1. K2SeBr3Cl3 (R-3m), superlattice with 2/2 periodicity: DFT-r2SCAN volumetric mass density 3.119 g/cc, mean NN distance 2.689 angstrom, a-axis length 7.245 angstrom, cell length c 35.37 angstrom, mean nearest-neighbour distance of Br 2.540 angstrom, mean nearest-neighbour distance of Cl 2.448 angstrom
2. NbTaSi2C4 (P3m1), superlattice with 1/1 periodicity: PET-OMAD-S (machine-learned potential) VRH shear modulus G 81.28 GPa, Young's modulus (Voigt–Reuss–Hill average) 214.4 GPa, largest normal-mode wavenumber at the simulation cell's Brillouin-zone center 735.0 cm-1
3. TaZrN2 (C2/m): DFT-r2SCAN formation enthalpy -1.6 eV/atom
4. AgGaSeTe (P3m1): DFT-PBEsol formation enthalpy -0.2 eV/atom
5. Mg2STe (R3m): SevenNet-0 (machine-learned potential) V/N 28 Å3/atom
6. Cd2AsI, isolated sheet: HSE06@PBE computed Eg^dir 1.001 eV
7. Sb2Se2Te, isolated sheet, two monolayers stacked with a 180° twist, selenium above antimony: PBE+D3(BJ) (remark: doubtful) EA 4.2 eV
8. bcc Fe (Im-3m): RPBE computed Eg 0.0 eV [experiment: band gap = 0 eV (a metal, no gap)]
9. PtSSe, isolated sheet: PET-OMat-S+D3(BJ) (machine-learned potential) formation enthalpy -0.3 eV/atom
10. ReTiS2TeSe (P3m1), superlattice with 1/1 periodicity: rev-vdW-DF2 DOS near EF (about ±0.4 eV) 0.773 states/eV per atom
11. SiTe2, isolated sheet, two monolayers stacked with a 180° twist, tellurium above silicon: DFT (LDA) DOS near EF (about ±0.2 eV) 0.449 states/eV per atom
12. Mo2S3Se (P3m1): GFN1-xTB (tight binding) (remark: doubtful: it relaxed to a cell whose proportions differ from the given one's by over 8%) directional harmonic mean hole mass ⟨1/mh*⟩⁻¹ 1.216 m_e
13. SrSeS (Cmmm), superlattice with 1/1 periodicity: optB88-vdW effective mass of electrons 0.71 m_e
14. SnGaCu6 (P-3m1), superlattice with 2/2 periodicity: WC DOS near EF (about ±0.4 eV) 0.286 states/eV per atom
15. CoPdNi (P3m1): DFT-PBEsol DOS near EF (about ±0.4 eV) 1.203 states/eV per atom, spin polarization near EF -65.45 %, maximum local spin moment 1.805 Bohr magnetons
16. cubic Laves phase V2Hf: PET-OMat-S (machine-learned potential) formation enthalpy 0.0 eV/atom
17. CrVS4 (I-4), superlattice with 1/1 periodicity: DFT-PBE magnetic moment per atom 0.5 Bohr magnetons per atom
18. Ga2In4Sb3As3 (P-4m2), superlattice with 1/1 periodicity: DFT-PBE formation enthalpy -0.2 eV/atom
19. TiSiGe2 (P-4m2), 1 + 1 superlattice: DFT (LDA) DOS near EF (about ±0.4 eV) 0.680 states/eV per atom
20. MoS2, isolated sheet, two monolayers stacked with a 180° twist, sulfur over hollow sites: DFT-HSE06 computed Eg 1.8 eV
21. GaTe, isolated sheet, bilayer, one layer rotated by 180°, Te directly above Te: LDA (VWN) computed Eg^dir 1.366 eV
22. SnTaSr2O6 (P4/mmm): MACE-MPA-0 (machine-learned potential) C44 55.36 GPa, largest normal-mode wavenumber at the simulation cell's Brillouin-zone center 580.4 cm-1, Hill-averaged Poisson ratio 0.202, longitudinal wave velocity of the polycrystalline aggregate 5.202 km/s, transverse sound velocity vt of the polycrystalline aggregate 3.178 km/s, Debye temperature ΘD from the average sound velocity 434.7 K
23. HfS2, isolated sheet, two monolayers stacked with a 180° twist, sulfur above hafnium: PET-MAD-S 1.6+D3(BJ) (machine-learned potential) adhesion energy between the two layers 0.312 J/m^2
24. W2FeMnSi4 (Pmm2), superlattice with 1/1 periodicity: DFT-PBE (remark: doubtful: it includes the strain energy of another functional's geometry) formation enthalpy 0.0 eV/atom